Simulation summary

Within GGA-PBEsol, yttrium orthoaluminate in R-3c is found to have a volume of 10 Å³ per atom. Experimentally, YAlO3 (P63/mmc) has a volume of 12.34 Å³/atom (diffraction).